crystal, space group, case, theory, result, experiment
tetragonal zinc fluoride, -, -1.5% uniaxial strain along [001], GGA-PBE, mean atomic volume 12.1 A^3/atom, "unstrained ZnF2 (P42/mnm): volume = 11.56 Å³/atom (293 K, diffraction)"
orthorhombic Sn7ZnO8, "Pmm2, orthorhombic", -1.5% biaxial strain in the (001) plane, HSE06@PBE, calculated minimum vertical band gap 1.802 eV, -
monoclinic LiYO2, "P21/c, monoclinic", +1.2% biaxial strain in the (001) plane, GGA-PBE, electron effective mass m* 0.47 m₀, -
trigonal ordered GaP0.25As0.75, "P3m1, trigonal", at 1.5 GPa, GGA-PBE, mean atomic volume 22.5 A^3/atom, -